Ga4AlP5 (space group Imm2), (010) surface, 9.7 Å film
functional: DFT (PBE)
surface energy: 0.75 J/m2

monoclinic InGa2Al3N6 (space group Cm, monoclinic)
functional: DFT-LDA
calculated band gap: 1.76 eV

cubic LiMgPtSn (space group F-43m, cubic), neutral v_Li defect, relative to the pure elements, supercell of 32 atoms
functional: RPBE
remark: doubtful: it includes the strain energy of another functional's geometry
formation energy: 0.24 eV

rhombohedral MgAu2TiGe2 (space group R3m, rhombohedral)
functional: RPBE
remark: doubtful: it includes the strain energy of another functional's geometry
formation energy: -0.29 eV/atom

monoclinic WMoS2Se2 (space group Cm, monoclinic), nanosheet, 3 monolayers
functional: HSE06@PBE
calculated band gap: 1.56 eV
experiment: WMoS2Se2 (alloy, P63/mmc): optical gap 1.74 eV (nanostructure, UV-Vis absorbance)

monoclinic Pb3Cd2Te5 (space group C2/m, monoclinic), (100) facet, 6.4 Å thin film
functional: DFT (PBE)
remark: doubtful: it includes the strain energy of another functional's geometry
surface energy: 0.39 J/m2

monoclinic MnFeGaAs (space group P21, monoclinic), (001) facet, 4.7 Å thin film
functional: DFT (PBEsol)
mean distance to the nearest neighbour: 2.438 Å
distance between the film's outermost nuclei: 3.454 Å
shortest distance between two atoms: 2.379 Å

trigonal In4Te2SeS (space group P3m1, trigonal)
functional: rev-vdW-DF2
calculated gap between filled and empty levels: 0.181 eV

4Hc-tantalum diselenide (space group P63mc, hexagonal), nanosheet, thickness 1 layer
functional: DFT-LDA
density of states within about 0.2 eV of the Fermi level: 0.817 states/eV per atom

SiS2-type beryllium chloride
functional: r2SCAN+rVV10
remark: doubtful: it includes the strain energy of another functional's geometry
formation energy: -1.68 eV/atom
experiment: formation enthalpy -494 kJ/mol (SiS2 type)

vanadium dioxide(R), (100) facet, 9.1 Å thin film
functional: r2SCAN meta-GGA
remark: doubtful: it includes the strain energy of another functional's geometry
surface energy: 0.78 J/m2

M'-lutetium tantalate (space group P2/c, monoclinic)
functional: MACE-MPA-0 (machine-learned potential)
remark: doubtful: it relaxed to a cell whose proportions differ from the given one's by over 8%
volume: 12.6 Å³/atom
experiment: volume 11.92 Å³/atom (diffraction)

hexagonal silicon carbide (space group P-6m2, hexagonal), nanosheet, 3 monolayers
functional: r2SCAN meta-GGA
ionization energy: 5.28 eV
experiment: SiC (phase not stated): ionisation energy 6.46 eV (p-type; sum of electron affinity and band gap)

lithium gallium telluride, (11-20) thin film, thickness: approx. 11 Å, indexing: ordered cell, substitution: Se for outermost Te
functional: HSEsol
electron affinity: 4.34 eV

tetragonal Na2CdSnS4 (space group I-42m, tetragonal), (001) facet, 6.6 Å thin film
functional: HSE06@PBE
calculated smallest direct gap: 1.451 eV

rutile tin dioxide (space group P42/mnm, tetragonal), (110) facet, 10.2 Å thin film
functional: r2SCAN+D3(BJ)
surface energy: 1.58 J/m2

α-diplatinum silicide
functional: DFT (PBEsol)
lattice constant a: 3.929 Å
lattice constant c: 5.945 Å
experiment: a = 3.93, c = 5.92 Å (ZrH2 type)

1H-CaAlSi, (11-20) facet, 10.5 Å thin film
functional: DFT (PBE)
mean distance to the nearest neighbour: 2.696 Å
distance between the film's outermost nuclei: 8.845 Å
shortest distance between two atoms: 2.413 Å

Co3Fe (space group Pm-3m), (111) surface, 6.0 Å film
functional: DFT (PBE)
density of states within about 0.2 eV of the Fermi level: 0.915 states/eV per atom
spin polarisation near the Fermi level: -64.83 %
largest spin moment on one atom: 2.677 μB

tetragonal strontium titanate (space group I4/mcm, tetragonal)
functional: DFT (PBEsol)
shear modulus (Hill average): 98.78 GPa
Young's modulus (Hill average): 251.0 GPa
elastic constant C11: 319.9 GPa
elastic constant C12: 92.76 GPa
elastic constant C13: 119.1 GPa
elastic constant C33: 344.1 GPa
experiment: SrTiO3 (Pm-3m): shear modulus 112.8 GPa (pulse-echo ultrasonics at ambient conditions), Young's modulus 285 GPa

tetragonal LiAg2NbS4 (space group P-42m, tetragonal)
functional: DFT (PBEsol)
mean electronic relative permittivity: 4.458
long-wavelength refractive index (mean over directions): 2.111

hexagonal MgGa3 (space group P63/mmc, hexagonal), Cd_Mg defect, 1 out of 6
functional: DFT (PBEsol)
density of states within about 0.4 eV of the Fermi level: 0.401 states/eV per atom

trigonal ordered Mg0.5Zn0.5O (space group P3m1, trigonal), Cu_Zn defect, 1 out of 9
functional: DFT (PBEsol)
substitution energy: 2.68 eV

BaMn2Sb2 (space group I4/mmm)
functional: SevenNet-l3i5 (machine-learned potential)
remark: not the ground state
formation energy: -0.35 eV/atom

trigonal ordered In0.5Ga0.5Se (space group P3m1, trigonal)
functional: PBE+D3(BJ)
formation energy: -0.49 eV/atom

rhombohedral Sb2SSeTe (space group R3m, rhombohedral), nanosheet, 2 monolayers
functional: PBE+D3(BJ)
remark: doubtful
electron affinity: 5.52 eV

orthorhombic TiWGe2Si2 (space group F222, orthorhombic), (110) facet, 8.2 Å thin film
functional: DFT (PBEsol)
calculated band gap: 0.00 eV

Al3B4N6P (space group Imm2), C substituting for N (site 4 of 6), 16.7% C
functional: DFT (PBE)
density of states within about 0.4 eV of the Fermi level: 0.137 states/eV per atom

Pt3NiS4 (space group Pmmm)
functional: SevenNet-0 (machine-learned potential)
shear modulus (Hill average): 21.05 GPa
Young's modulus (Hill average): 59.55 GPa
Poisson's ratio (Hill average): 0.414
longitudinal speed of sound in a polycrystal: 4.061 km/s
transverse speed of sound in a polycrystal: 1.554 km/s
elastic Debye temperature: 198.8 K

trigonal ZrTi2N3 (space group P-3m1, trigonal), (10-10) facet, 5.3 Å thin film
functional: DFT (PBE)
work function: 4.06 eV

rhombohedral ordered PbS0.5Se0.5 (space group R-3m, rhombohedral)
functional: DFT (PBEsol)
volume: 27.0 Å³/atom

orthorhombic FePCl (space group Pmn21, orthorhombic), (100) facet, 5.0 Å thin film
functional: DFT (PBE)
remark: doubtful
work function: 5.19 eV